First-principles data

With DD-RSH-CAM, we obtain for tetragonal AgCd2AlTe4 (I-42m) a computed largest Eg near the Fermi energy of 2.033 eV and a computed E_LUMO − E_HOMO of 2.033 eV.

With N12, we obtain for sulfur on the selenium site (S_Se) in kesterite MgCu2SnSe4 (1-in-16 replacement) (remark: doubtful) a computed largest Eg near the Fermi energy of 0.347 eV.

Calculations on neutral antisite gallium on the phosphorus sublattice (Ga_P) (site 3 of 8) in trigonal ordered Ga0.75Al0.25P (P3m1) (supercell size: 48 atoms) with HSE06 hybrid DFT (remark: doubtful: the moment doesn't fit the electron count, so bands are partly filled on this k-mesh) yield a computed largest Eg near the Fermi energy of 0.658 eV, a computed E_LUMO − E_HOMO of 0.000 eV, a total spin magnetic moment of the cell of 1 μ_B and a largest local magnetic moment (spin contribution) of 0.163 μ_B.

With r2SCAN0, we obtain for trigonal zinc(II) oxide (P3m1) a computed largest Eg near the Fermi energy of 3.501 eV and a computed E_LUMO − E_HOMO of 3.501 eV. In experiments on ZnO (wurtzite, P63mc), the band gap is 3.2 eV.

With HSE06 hybrid DFT, we obtain for tetragonal ordered Cd0.5Zn0.5S (P-4m2) a computed largest Eg near the Fermi energy of 2.530 eV and a computed E_LUMO − E_HOMO of 2.530 eV.

With HSE06 hybrid DFT, we obtain for magnesium on the gallium site (Mg_Ga) (site 7 of 7) in monoclinic Ga7P4As3 (Cm) (1-in-14 replacement) a computed largest Eg near the Fermi energy of 1.773 eV and a computed E_LUMO − E_HOMO of 0.000 eV.

Calculations on lead on the germanium site (Pb_Ge) in monoclinic Be2Ge2PAs3 (C2) (1-in-8 replacement) with LC-ωPBE yield a computed largest Eg near the Fermi energy of 5.395 eV and a computed E_LUMO − E_HOMO of 5.395 eV.

Calculations on β-magnesium molybdate with LDA+U+SOC yield a computed largest Eg near the Fermi energy of 4.116 eV and a computed E_LUMO − E_HOMO of 4.116 eV. Experiment gives it an optical gap of 4.97 eV (the energy at which the edge's Urbach tails converge, from 100 to 500 K, by optical absorption, on a single crystal).

Calculations on fluorine on the nitrogen site (F_N) in B1 yttrium mononitride (1-in-16 replacement) with HSE06 hybrid DFT yield a computed largest Eg near the Fermi energy of 1.096 eV and a computed E_LUMO − E_HOMO of 0.000 eV. When undoped YN (Fm-3m) is measured, the band gap is 1.5 eV.

Calculations on rhombohedral Zn6AgTi7O21 (R3) (well-separated dopants) with HSE06 hybrid DFT yield a computed largest Eg near the Fermi energy of 2.364 eV, a computed E_LUMO − E_HOMO of 1.359 eV, a total spin magnetic moment of the cell of 2 μ_B and a largest local magnetic moment (spin contribution) of 0.778 μ_B.

Calculations on carbon on the nitrogen site (C_N) in hexagonal La4NS3Cl3 (P6_3mc) (1-in-4 replacement) with B3PW91 yield a computed largest Eg near the Fermi energy of 2.188 eV, a total spin magnetic moment of the cell of 1 μ_B and a largest local magnetic moment (spin contribution) of 0.345 μ_B.

With GAM, we obtain for a two-dimensional structure of Cu2TeCl6 a computed largest Eg near the Fermi energy of 1.680 eV and a computed E_LUMO − E_HOMO of 1.680 eV.

Calculations on S substituting for O (site 4 of 4) in BaPbZr2O6 (Cm) (1 in 18) with GGA-PBEsol yield a computed largest Eg near the Fermi energy of 3.139 eV and a computed E_LUMO − E_HOMO of 3.139 eV.

With rMS-RPBEl, we obtain for a neutral Sc-on-Y antisite (site 2 of 2) in Y3Sc2AlN6 (C2/m) (36-atom cell) a computed largest Eg near the Fermi energy of 0.494 eV and a computed E_LUMO − E_HOMO of 0.494 eV.

With GW (G0W0 from r2SCAN), we obtain for In substituting for Sc in scheelite-type ScVO4 (I41/a) (1 in 4) a computed largest Eg near the Fermi energy of 3.982 eV and a computed E_LUMO − E_HOMO of 3.982 eV. As measured, undoped ScVO4 (I41/amd) has an optical gap of 3.49 eV (77 K, lowest band of the luminescence excitation spectrum).

With DFT-LDA, we obtain for germanium on the phosphorus site (Ge_P) (site 1 of 8) in monoclinic ordered In0.625Al0.375P (Cm) (1-in-16 replacement) (remark: doubtful: the moment doesn't fit the electron count, so bands are partly filled on this k-mesh) a computed largest Eg near the Fermi energy of 0.586 eV and a computed E_LUMO − E_HOMO of 0.000 eV.